Simulation summary

Task: estimate the DFT-PBEsol result for AlBa2P2 (#36).
Answer: volume 29 A^3/atom

Task: estimate the DFT-PBEsol result for Ga4InHgSe8 (#111) (-0.5% isotropic strain within the (001) plane).
Answer: volume 26 A^3/atom

Task: estimate the DFT-PBEsol result for RuWV4 (#123).
Answer: volume 13 A^3/atom

Task: estimate the rVV10 result for C4H2N2O4 (P21/c).
Answer: volume 10 A^3/atom
Experiment gives it a volume of 10.12 Å³/atom (293 K, diffraction).